First-principles data

Task: estimate the PBEsol result for the Mn-Pt-Ni compound Mn2PtNi (space group Pmmm).
Answer: volume 13.3 Å³ per atom

Q: What does PET-OMat-S (machine-learned potential) give for the hafnium niobium silicide HfNb3Si4 (space group Pm)?
A: The volume is 15.9 Å³ per atom.

Task: estimate the MACE-MPA-0 (machine-learned potential) result for cubic BaTiO3 (space group Pm-3m) (+0.8% biaxial strain in the (001) plane).
Answer: volume 13.2 Å³ per atom
Experimentally, unstrained BaTiO3 (Pm-3m) has a volume of 12.86 Å³/atom (diffraction).

Task: estimate the PBEsol result for the lead cadmium selenide PbCdSe2 (space group R-3m) (-1.5% (0001) biaxial strain).
Answer: volume 24.9 Å³ per atom

Task: estimate the CHGNet 0.3.0 (machine-learned potential) result for the vanadium tantalum selenide VTaSe4 (space group Cmmm) (-0.75% uniaxial strain parallel to [001]).
Answer: volume 22.8 Å³ per atom

Q: What does PBEsol give for CaSrF2I2 (space group R-3m)?
A: The volume is 27.9 Å³ per atom.

Task: estimate the PBE result for In4GaSb5 (space group R3m) (+1% uniaxial strain along [11-20]).
Answer: volume 35.4 Å³ per atom

Q: What does PBEsol give for La2CuP2Se (space group P-6m2)?
A: The volume is 29.5 Å³ per atom.

Q: What does LDA give for Bi2Pd (space group I4/mmm)?
A: The volume is 23.9 Å³ per atom.
When it is measured, the volume is 24.46 Å³/atom (diffraction).

Task: estimate the GFN1-xTB (tight binding) result for ordered AlP0.5As0.5 (space group R3m) (-0.5% (0001) biaxial strain).
Answer: volume 21.3 Å³ per atom

Q: What does rev-vdW-DF2 give for Li2PtO2 (space group Immm)?
A: The volume is 10.8 Å³ per atom.

Q: What does GFN1-xTB (tight binding) give for ordered W0.25Mo0.75S1.5Se0.5 (space group Cm) (pressure: 4 GPa)?
A: The volume is 17.0 Å³ per atom.

Q: What does GFN1-xTB (tight binding) give for ordered W0.25Mo0.75Se2 (space group P-6m2) (remark: doubtful: it relaxed to a cell whose proportions differ from the given one's by over 8%)?
A: The volume is 19.7 Å³ per atom.

Q: What does optB88-vdW give for MnZnO2 (space group Pmc21) (-2% biaxial strain in the (001) plane)?
A: The volume is 12.6 Å³ per atom.

Q: What does PBE+D3(BJ) give for ordered MoSe0.5Te1.5 (space group P3m1)?
A: The volume is 23.0 Å³ per atom.

Q: What does r2SCAN give for Ti4Co7Ge3Si3 (space group R3m) (at 8 GPa)?
A: The volume is 12.0 Å³ per atom.

Task: estimate the r2SCAN result for zinc-blende aluminum arsenide (-1.5% (110) biaxial strain).
Answer: volume 22.5 Å³ per atom
In experiments on unstrained AlAs (F-43m), the volume is 22.67 Å³/atom (diffraction).

Task: estimate the PBEsol result for ordered Mg0.4Cd0.6Te (space group R3m) (-1% uniaxial strain parallel to [0001]).
Answer: volume 33.7 Å³ per atom

Q: What does PBEsol give for ordered Sn0.25Ge0.75O2 (space group Immm) (-1.2% uniaxial strain parallel to [010])?
A: The volume is 10.0 Å³ per atom.

Task: estimate the LDA result for TaVO5 (space group I4mm).
Answer: volume 16.7 Å³ per atom
When TaVO5 (Pnma) is measured, the volume is 16.19 Å³/atom (diffraction).

Q: What does PET-OMAD-S (machine-learned potential) give for ilmenite-type calcium tin oxide (+1% uniaxial strain parallel to [0001])?
A: The volume is 13.4 Å³ per atom.
Measurements on unstrained CaSnO3 (R-3) find a volume of 13.29 Å³/atom (diffraction).

Task: estimate the PET-OMat-S (machine-learned potential) result for WMoN2 (space group P-3m1) (+0.8% biaxial strain in the (0001) plane).
Answer: volume 10.2 Å³ per atom

Task: estimate the PBE+D3(BJ)-ATM result for the tin zirconium oxide SnZrO3 (space group R3m) (+0.5% (0001) biaxial strain).
Answer: volume 14.8 Å³ per atom

Task: estimate the PBE result for rock-salt InAs (space group Fm-3m).
Answer: volume 23.8 Å³ per atom
When InAs (F-43m) is measured, the volume is 27.79 Å³/atom (diffraction).